Calculations on Ti3Ir2NiAl3 [P-62m, no. 189] (under biaxial strain of +4.5% in the (0001) plane) with r²SCAN+rVV10 yield a volume of 15 A^3/atom.

Calculations on Ca3Ag2Cu [Cmmm] with WC yield a volume of 23 A^3/atom.

Calculations on Be2ZnCdTe4 [Pm, no. 6] with vdW-DF-cx (remark: doubtful: it includes the strain energy of another functional's geometry) yield an E_form of -0.3 eV atom⁻¹.

Calculations on Y2Ag2Se3S [Cm, no. 8] (at a pressure of 2 GPa) with PBEsol (remark: without LO-TO splitting) yield a highest Γ-point phonon frequency of 287 cm⁻¹.

Calculations on LiAlS2 [P-4m2, no. 115] with WC yield a calculated direct band gap of 3.196 eV.

With WC, we obtain for Ba3LaO4 [C2/m, no. 12] (under biaxial strain of -1.5% in the (001) plane) a near-Fermi-level density of states (DOS, window half-width ≈ 0.2 eV) of 0.204 states/eV per atom, a strain energy per atom of 4.804 meV atom⁻¹ and an average in-plane normal stress (+ tensile, − compressive) of -2.772 GPa.

Calculations on Rb5NaH6 [P-62m, no. 189] with SevenNet-l3i5 (machine-learned potential) yield an E_form of -0.1 eV atom⁻¹.

Calculations on TiHf2CN2 [I4mm] with r2SCAN yield a near-Fermi-level density of states (DOS, window half-width ≈ 0.2 eV) of 0.313 states/eV per atom, an intraband plasma frequency ωp (isotropic average) of 5.923 eV, a free-carrier plasma energy in the ab plane of 6.434 eV, a c-axis Drude plasma frequency of 4.737 eV, a ρ × λ (directional average) of 10.09 10⁻¹⁶ Ω m² and a resistivity–mean free path product in the basal plane of 8.755 10⁻¹⁶ Ω m².

With PBEsol, we obtain for Sb4AlN5 [R3m, no. 160] a calculated band-gap energy of 0.1 eV.

Calculations on TiCo2Pt [P4/mmm, no. 123] with SevenNet-l3i5 (machine-learned potential) yield a volume of 13 A^3/atom.

Calculations on Ti6CuRu2Zn3 [Cmmm] with PBEsol yield a volume of 15 A^3/atom.

With PBEsol, we obtain for BaAgAuF6 [C2, no. 5] (shear strain of +6.75% between the [001] and [010] directions) a strain energy per atom of 0.871 meV atom⁻¹ and a shear stress of 0.249 GPa.

With PBEsol, we obtain for Hg3PtSn8 [Pm-3m] a K0 of 58 GPa.

With rVV10, we obtain for BiGa3S2Te4 [R3m, no. 160] a near-Fermi-level density of states (DOS, window half-width ≈ 0.2 eV) of 0.384 states/eV per atom.

With BEEF-vdW, we obtain for Co6CuRuAl4 [I4mm, no. 107] (remark: doubtful: the cell and its end members may not have kept one structure) an alloy formation enthalpy from the P4mm parent compounds Co3CuAl2 and Co3RuAl2 of 15.72 meV atom⁻¹.

Calculations on rock-salt TaC [Fm-3m] with PBEsol yield a volume of 11 A^3/atom. Experiment gives TaC (Fm-3m) a volume of 11.04 Å³/atom (diffraction).

With LDA, we obtain for Ta2V3Ni [R-3m, no. 166] a calculated band-gap energy of 0.0 eV.

With PET-OMat-S (machine-learned potential), we obtain for RbIO3 [Pmn21] (remark: without LO-TO splitting) a highest Γ-point phonon frequency of 760 cm⁻¹.

With rigid-ion Morse (force field), we obtain for MgZnO2 [R3m, no. 160] (at a pressure of 5 GPa) a volume of 11 A^3/atom.

Calculations on ZrTiCo2Si2 [Imma, no. 74] with r2SCAN yield a volume of 14 A^3/atom.

With r²SCAN0, we obtain for Pb2Sn2Se2TeS [Cm] (-1.6% uniaxial strain along [010]) (remark: doubtful: the cells may differ in a second way, such as a distortion that only some of them made, so their differences needn't come from the stated change) a calculated band-gap energy of 1.4 eV.

Calculations on Nb3Mo5 [P4mm, no. 99] with HSEsol+SOC (remark: doubtful) yield a near-Fermi-level density of states (DOS, window half-width ≈ 0.2 eV) of 0.429 states/eV per atom.

With r2SCAN, we obtain for ScAg5 [P-62m, no. 189] a volume of 18 A^3/atom.

Calculations on As3PS6 [Pm, no. 6] with r²SCAN+D3(BJ) yield an average distance from the S site to the atoms in its nearest-neighbour shell of 2.623 angstrom.